{"formula": "ordered Ge₀.₅Si₀.₅O₂ (001) surface", "sg": "P2/c", "case": "slab thickness = 7.0 Å", "xc": "PET-OMAD-S (machine-learned potential)", "specific surface energy [J/m²]": 1.67}
{"formula": "ordered LiMg₀.₅Cd₀.₅ (110) surface", "sg": "Fm3̄m", "case": "slab thickness = 4.7 Å", "xc": "PBE", "average distance from each atom to its closest neighbor [angstrom]": 2.953, "film thickness (nucleus to nucleus) [angstrom]": 3.341, "minimum interatomic distance [angstrom]": 2.932}
{"formula": "GaBP₂", "sg": "Pmc2₁", "xc": "r2SCAN", "me* [m_e]": 0.31}
{"formula": "WSSe", "sg": "R3m", "case": "2D sheet, 1 monolayer", "experiment": "WSSe (alloy, P63/mmc): optical gap = 1.77 eV (1 layer, micro-photoluminescence peak)", "xc": "HSEsol", "computed minimum direct band gap [eV]": 2.304}
{"formula": "Zr2HfSiO8", "sg": "Cmm2", "case": "neutral O vacancy (site 2 of 4), 24-atom cell", "xc": "PBE", "mean outward displacement of first-shell atoms from the defect site [angstrom]": -0.040, "largest host-atom relaxation distance [angstrom]": 0.200}
{"formula": "ZrMoS4", "sg": "Pmmn", "case": "sheet, 1 layer", "xc": "PBE+D3(BJ)", "average DOS within approximately ±0.2 eV of the Fermi level [states/eV per atom]": 0.584}
{"formula": "Al₃Cu", "sg": "Pm3̄m", "xc": "PBE", "cell length a [angstrom]": 3.925, "density [g/cm3]": 3.969, "average distance from each atom to its closest neighbor [angstrom]": 2.775, "minimum interatomic distance [angstrom]": 2.775}
{"formula": "ordered HfGe₀.₅Si₀.₅Te", "sg": "P4̄m2", "xc": "PBE", "average DOS within approximately ±0.4 eV of the Fermi level [states/eV per atom]": 0.165}
{"formula": "WSi₂", "case": "(001)-oriented film, thickness ≈ 12 Å, As substituted for the outermost Si", "xc": "PBE+SOC", "average DOS within approximately ±0.2 eV of the Fermi level [states/eV per atom]": 0.646}
{"formula": "ordered Cd₀.₅Hg₀.₅Se", "sg": "P3m1", "case": "Zn_Cd (site 2 of 2), on 1 of 8 sublattice sites", "xc": "PBEsol", "cell length a [angstrom]": 4.305, "length of lattice vector c [angstrom]": 14.06, "average distance from the dopant site to its 4 nearest neighbors [angstrom]": 2.484, "volume change per atom [%]": -1.440}
{"formula": "AgKBr₂", "sg": "P3̄m1", "xc": "SevenNet-l3i5 (machine-learned potential)", "lowest ω_opt(Γ) (< 0 if imaginary) [cm-1]": 35.98}
{"formula": "PtZrSb₂Br₂", "sg": "Pm", "case": "2D sheet, 1 monolayer", "xc": "r2SCAN+rVV10", "remark": "doubtful: the cells may differ in a second way, such as a distortion that only some of them made, so their differences needn't come from the stated change", "work function [eV]": 4.94}
{"formula": "MgGeSn₂O₆", "sg": "R3", "xc": "PBE", "static k value": 25.4}
{"formula": "W", "case": "Bᵢ⁰, supercell of 32 atoms", "xc": "r2SCAN", "largest host-atom relaxation distance [angstrom]": 0.377}
{"formula": "ordered Sn₀.₁₂₅Ge₀.₂₅Si₀.₆₂₅", "sg": "P3m1", "case": "Ga_Ge (next to 1 Ge and 3 Si), on 1 of 8 sublattice sites", "xc": "PBEsol", "average DOS within approximately ±0.4 eV of the Fermi level [states/eV per atom]": 0.099}
{"formula": "MoVS₂Se₂", "sg": "P3m1", "xc": "PBE+D3(BJ)", "average DOS within approximately ±0.4 eV of the Fermi level [states/eV per atom]": 0.290, "DOS spin polarization near EF [%]": -20.73, "largest on-site spin moment [μB]": 0.728}
{"formula": "Ge2NbTiO8", "sg": "C222", "xc": "r2SCAN", "net magnetic moment μ [Bohr magnetons per atom]": 0.08}
{"formula": "ordered In₀.₇₅Ga₀.₂₅As₀.₅Sb₀.₅", "sg": "R3m", "case": "V_In⁰ (next to 3 As and 1 Sb), pure-element reservoirs, 32-atom supercell", "xc": "PBE", "energy of formation [eV]": 2.62}
{"formula": "ordered SrSe₀.₅S₀.₅", "sg": "P4/mmm", "case": "Sb_Se, on 1 of 8 sublattice sites", "xc": "PBE", "cell length a [angstrom]": 4.399, "length of lattice vector c [angstrom]": 6.224, "average distance from the dopant site to its 6 nearest neighbors [angstrom]": 3.198, "volume change per atom [%]": 1.679}
{"formula": "TiSiC2", "sg": "P3m1", "case": "V substituting for Si (site 2 of 2), under +2% of biaxial strain in the (0001) plane (on the ordered crystal's own axes), 25% V", "xc": "PBEsol", "cell length a [angstrom]": 3.242, "length of lattice vector c [angstrom]": 10.38, "average distance from the dopant site to its 4 nearest neighbors [angstrom]": 1.940, "volume change per atom [%]": -0.550}
{"formula": "Ge₂Si", "sg": "P3m1", "case": "V_Si⁰ (site 1 of 2), 24-atom host supercell, Ge-rich regime", "xc": "PBEsol", "remark": "doubtful: it includes the strain energy of another functional's geometry", "energy of formation [eV]": 2.48}
{"formula": "AlGaNAs", "sg": "Pmc2₁", "case": "O_N, 12.5% O-doped", "xc": "PBE", "cell length a [angstrom]": 3.595, "cell length b [angstrom]": 6.253, "length of lattice vector c [angstrom]": 5.893, "average distance from the dopant site to its 4 nearest neighbors [angstrom]": 2.091, "volume change per atom [%]": 0.887}
{"formula": "SnSb₂Te₄", "sg": "R3̄m", "case": "2D sheet, 2 monolayers", "xc": "rev-vdW-DF2", "computed band gap Eg [eV]": 0.38}
{"formula": "NbZrCN (112̄0) surface", "sg": "P3m1", "case": "slab thickness = 6.2 Å", "xc": "PBEsol", "specific surface energy [J/m²]": 3.18}
{"formula": "cubic GeTe", "experiment": "volume = 27.16 Å³/atom (diffraction)", "xc": "MACE-MPA-0 (machine-learned potential)", "mean atomic volume [Å³/atom]": 27.1}
{"formula": "Si₃CGe₂ (112̄0) surface", "sg": "P3m1", "case": "slab thickness = 5.5 Å", "xc": "PBE", "average DOS within approximately ±0.2 eV of the Fermi level [states/eV per atom]": 0.422}
{"formula": "ordered Sn₀.₂Ge₀.₈ (100) surface", "sg": "C2/m", "case": "H-capped slab of thickness 6.1 Å", "xc": "PBE", "E_surf with the bulk solid and H₂ molecules as reference states [J/m²]": 0.375}
{"formula": "Hg2PBr", "sg": "R3m", "case": "(11-20) surface, 4.3 Å film", "xc": "PBE", "computed band gap Eg [eV]": 1.96}
{"formula": "Al₃Ru₂ (001) surface", "sg": "I4/mmm", "case": "slab thickness = 14.3 Å", "xc": "PBEsol", "work function [eV]": 3.33}
{"formula": "β-PdCu", "xc": "PBE", "remark": "doubtful: the cell and its end members may not have kept one structure", "mixing energy relative to Pd and Cu in the Fm3̄m structure [meV per atom]": -122.4}
{"formula": "Hf₃Ge₂ (100) surface", "sg": "P4/mbm", "case": "slab thickness = 14.2 Å", "xc": "r2SCAN", "remark": "doubtful: it includes the strain energy of another functional's geometry", "specific surface energy [J/m²]": 2.30}
{"formula": "Ga2AlP3", "sg": "P3m1", "case": "(11-20) surface, 3.9 Å film", "xc": "PBE", "computed minimum direct band gap [eV]": 2.112}